DFT results

Calculations on a Mg atom occupying a Bi lattice site (Mg_Bi) (site 1 of 2) in rhombohedral barium bismuthate (12.5% Mg substitution) with r2SCAN meta-GGA yield a lattice parameter a of 6.096 Å, a c-axis length of 14.84 Å, a mean dopant–neighbour distance over the 6 closest atoms of 2.173 Å and a volumetric strain based on volume per atom of -3.949 %.

Calculations on Ag4Zn8Ga [Pmm2, orthorhombic] with DFT (PBEsol) yield an electronic DOS in a window of about ±0.4 eV centered on the Fermi energy of 0.269 states/eV per atom.

Calculations on the (100) surface of Li4CuNCl2 [Immm] (9.0 Å film) with HSE06 hybrid DFT yield an E_vac − E_CBM of 2.79 eV.

Calculations on Sc4Ru2ZnGa [R-3m] with HSE06 hybrid DFT yield an electronic DOS in a window of about ±0.4 eV centered on the Fermi energy of 0.418 states/eV per atom.

Calculations on a (110) slab of ZrCoNiSn [F-43m, cubic] (11.0 Å thin film) with DFT (PBEsol) yield a surface energy per unit area of 1.60 J/m2.

With PET-OMat-S (machine-learned potential), we obtain for Mg2AuSn [P4/mmm] (remark: without LO-TO splitting) an ω_max(Γ) of 220 cm⁻¹.

With HSE06 hybrid DFT, we obtain for ordered Hg0.5Zn0.5Se [Pmn2_1, orthorhombic] a lattice parameter a of 4.184 Å, a cell parameter along the b axis of 8.405 Å and a c-axis length of 5.934 Å.

With DFT (PBEsol), we obtain for In substituting for Mg (site 2 of 4) in Mg7ZnO8 [R-3m] (14.3% In) (remark: doubtful) a cell spin magnetic moment of 0.206 μ_B and a maximum local spin moment of 0.061 μ_B.

Calculations on the (110) surface of SrCaPdGa [Amm2] (10.7 Å film) with HSE06 hybrid DFT yield an electronic DOS in a window of about ±0.2 eV centered on the Fermi energy of 0.509 states/eV per atom.

Calculations on CaCu4P2 [P42/mnm] with r2SCAN meta-GGA yield an electronic DOS in a window of about ±0.4 eV centered on the Fermi energy of 0.180 states/eV per atom.

With HSE06 hybrid DFT, we obtain for a (001) film of Pt6Ni2Al (about 8 Å thick (on the ordered crystal's own axes), with Ir for the outermost Pt) a calculated energy band gap of 0.00 eV.

With DFT-LDA, we obtain for a neutral Cl vacancy (V_Cl) in Mn2SCl2 [C2/m, monoclinic] (supercell of 30 atoms) (remark: doubtful) a cell spin magnetic moment of 0.120 μ_B and a maximum local spin moment of 4.575 μ_B.

With DFT-LDA, we obtain for a (0001)-oriented slab of BaSn3 (approximately 8 Å thick) an electronic DOS in a window of about ±0.2 eV centered on the Fermi energy of 0.685 states/eV per atom.

Calculations on a (010) slab of TlInTiF6 [Cm, monoclinic] (9.1 Å thin film) with HSE06 hybrid DFT yield a surface energy per unit area of 0.07 J/m2.

Calculations on BaLaPt8B2 [P6/mmm, hexagonal] with BEEF-vdW yield an electronic DOS in a window of about ±0.4 eV centered on the Fermi energy of 0.410 states/eV per atom.

With DFT (PBEsol), we obtain for a (10-10) slab of WNi2 [P6/mmm, hexagonal] (3.5 Å thin film) a work function φ of 5.01 eV.

With HISS, we obtain for the (110) surface of Mg2SeTe [I-42d] (4.4 Å film) a calculated energy band gap of 4.11 eV.

Calculations on KInIBr2 [P1, triclinic] with r2SCAN meta-GGA yield a V/N of 39.0 Å³/atom.

With r2SCAN meta-GGA, we obtain for a (100) slab of BeCd3S4 [I-42m, tetragonal] (14.0 Å thin film) a calculated energy band gap of 1.08 eV.

Calculations on SnSiS2Se2 [P-1, triclinic] with HSE06+D3 yield a calculated energy band gap of 0.53 eV.

Calculations on a (11-20) slab of RuTlF6 [R-3m, rhombohedral] (7.7 Å thin film) with HSE06 hybrid DFT yield a maximum local spin moment of 2.269 μ_B.

With r2SCAN+D3(BJ), we obtain for a neutral Se vacancy (V_Se) in ZrSSe [P6_3mc, hexagonal] (supercell size: 24 atoms, reference: pure elements) an E_form of 3.76 eV.

With HSE06+D3(BJ), we obtain for a 2D sheet of Hf2VSnS8 [P2/m, monoclinic] (layer count 2) a maximum local spin moment of 1.078 μ_B.

Calculations on a (110) slab of BeHgS2 [I-42d, tetragonal] (3.8 Å thin film) with HSE06 hybrid DFT yield an ionization potential (IP) of 7.07 eV.

Calculations on a Cu atom occupying a Ru lattice site (Cu_Ru) in La3Ru [Pnma, orthorhombic] (1 in every 8 substituted) with HSE06 hybrid DFT yield a substitutional energy of 0.79 eV.

With DFT (PBEsol), we obtain for a Bi atom occupying a Pb lattice site (Bi_Pb) in K2Pb2O3 [I2_13, cubic] (1 in every 8 substituted) (remark: doubtful) a cell spin magnetic moment of 0.481 μ_B and a maximum local spin moment of 0.028 μ_B.

With PET-OMat-S (machine-learned potential), we obtain for AgInTe2 (silver indium telluride) [Pna2_1, orthorhombic] a ΔE_f of -0.30 eV per atom. Measurements on AgInTe2 (I-42d) find a formation enthalpy of -115 kJ/mol, or -0.298 eV per atom (at 298 K, by electromotive force measurements).

With HSE06 hybrid DFT, we obtain for Fe substituting for Si in Ba3SiO5 [I4/mcm] (1 in 4) a calculated largest energy gap near the Fermi level of 2.146 eV, a calculated ε(lowest unoccupied) − ε(highest occupied) of 1.219 eV, a cell spin magnetic moment of 4 μ_B and a maximum local spin moment of 3.296 μ_B.

Calculations on a neutral Se vacancy (V_Se) in TlCuSe [P4/nmm, tetragonal] (supercell size: 24 atoms, reference: pure elements) with DFT-LDA (remark: doubtful: it includes the strain energy of another functional's geometry) yield an E_form of 1.75 eV.

With r2SCAN meta-GGA, we obtain for a (110) slab of Mo8Ru [I4/mmm, tetragonal] (13.2 Å thin film) a surface energy per unit area of 3.08 J/m2.

With DFT (PBEsol), we obtain for a Cu atom occupying an Ag lattice site (Cu_Ag) (site 1 of 3) in Pd2Ag5 [C2/m, monoclinic] (1 in every 20 substituted) a substitutional energy of 0.23 eV.

Calculations on a P atom occupying a C lattice site (P_C) in Cs2MnFeC6N6 [I4/mmm, tetragonal] (1 in every 12 substituted) with HSE06 hybrid DFT (remark: doubtful) yield a cell spin magnetic moment of 1 μ_B and a maximum local spin moment of 1.048 μ_B.